DFT results

formula & space group & system & method & calculated smallest direct gap [eV] & observed \\
\hline
W2S3Se & Pmn2_1 & atomically thin sheet, 1L nanosheet & HSE & 2.381 & - \\
ilmenite CdSnO3 & R-3 & (11-20) surface, 8.2 Å film & revPBE & 1.299 & bulk CdSnO3 (ilmenite, R-3): band gap = 3.07 eV \\
CdZnTe2 & P3m1 & - & HSE06@PBE & 1.461 & - \\
MoSeTe & P6_3mc & - & DFT-LDA & 1.236 & - \\
HgZnSSe & P3m1 & (11-20)-oriented surface, 6.1 Å slab & RPBE & 1.970 & - \\
Sb3GaSeS3Te2 & Cm & atomically thin sheet, 1L nanosheet & HSE06@PBE & 0.959 & - \\
BiTeCl & P6_3mc & atomically thin sheet, 3 ML & PBE+D3(BJ) & 0.334 & bulk BiTeCl (polar hexagonal layered, P63mc): band gap = 0.7 eV (optical spectroscopy) \\
Ge2NCl & Pmn21 & - & DFT-LDA & 0.959 & - \\
corundum-type Rh2O3 & - & (0001)-oriented surface, 9.4 Å slab & HSE & 1.942 & bulk Rh2O3 (III, Pbca): band gap = 1.2 eV \\
Sc2In2AlN5 & Imm2 & (010)-oriented surface, 9.1 Å slab & AM05 & 1.284 & - \\
HgI2-type ZnCl2 & - & atomically thin sheet, 3 ML & HSE06@PBE & 5.435 & - \\
chalcopyrite ZnSiAs2 & - & (110)-oriented surface, 4.0 Å slab & HSE03 & 1.647 & bulk ZnSiAs2 (chalcopyrite, I-42d): smallest direct gap = 2.12 eV (300 K, A transition, pseudodirect material) \\
Na3BiO4 & I-42m & (100)-oriented surface, 5.2 Å slab & GGA-PBE & 1.645 & bulk Na3BiO4 (monoclinic, P2/c): band gap = 2.61 eV (powder) \\
rutile-type ZrO2 & P42/mnm & (100) surface, 4.9 Å film & r²SCAN & 4.830 & bulk ZrO2 (monoclinic, P21/c): smallest direct gap = 5.3 eV (electron energy loss spectroscopy) \\
ZnCd2Hg3S3Te3 & Cm & (010)-oriented surface, 13.0 Å slab & GGA-PBEsol & 0.507 & - \\
InGaP2 & P3m1 & (11-20) surface, 4.0 Å film & HSE & 2.728 & bulk Ga0.5In0.5P (alloy, F-43m): band gap = 1.9 eV (298 K, direct, random alloy (disordered Ga/In)) \\
CdHgSeTe & P3m1 & (11-20) surface, 6.7 Å film & DFT-LDA & 1.201 & - \\
TiSnS4 & - & (110) slab, thickness ≈ 8 Å, indices referred to the ordered cell, Se substituted for the outermost S & HSE & 1.329 & - \\
HfSnO4 & - & (010) slab, t_film ≈ 7 Å, surface ∥ parent {100}_tet, S replacing the outermost O & GGA-PBEsol & 1.449 & - \\
PbCl2-type BaCl2 & - & (001)-oriented surface, 4.7 Å slab & HSE06@PBE & 7.203 & - \\
Ga4TeSe2S & P2/m & sheet, 2 layers & PBE0@PBE & 2.784 & - \\
SnS2 & I-42d & (110) surface, 10.2 Å film & HSE06@PBE & 2.600 & bulk SnS2 (CdI2 type, P-3m1): smallest direct gap = 2.88 eV (single crystal, forbidden direct transitions, optical absorption) \\
In2GaAsP2 & Cc & (010)-oriented surface, 18.5 Å slab & HSEsol & 1.619 & - \\
Al3PAs2 & I-4m2 & (100) surface, 10.0 Å film & PBEsol+D3(BJ) & 1.095 & - \\
cubic AlN & F-43m & (110)-oriented surface, 9.3 Å slab & r²SCAN & 3.353 & AlN (F-43m): smallest direct gap = 5.93 eV (film, spectroscopic ellipsometry) \\
tetragonal ZrOS & P4/nmm & (100) surface, 19.9 Å film & PBEsol0 & 2.571 & - \\
Si2CN4 & Aea2 & (100)-oriented surface, 11.1 Å slab & HSE06@PBE & 5.160 & - \\
LaTaO4 & P2/c & (010) surface, 17.0 Å film & r²SCAN & 4.467 & - \\
Si3N4 & - & (0001) slab, approximately 7 Å thick, with Sb on the outermost N sites & HSE06@PBE & 2.402 & - \\
LiBaBi & P-6m2 & (11-20)-oriented surface, 9.7 Å slab & GGA-PBE & 0.186 & - \\
BiSb3Te6 & Pm & - & HSEsol & 0.206 & BiSb3Te6 (alloy, R-3m): band gap = 0.17 eV (FTIR absorption edge) \\
Mg3P2 & Pn-3m & - & PBE0@PBE & 2.519 & Mg3P2 (Ia-3): band gap = 1.6 eV (approximate value) \\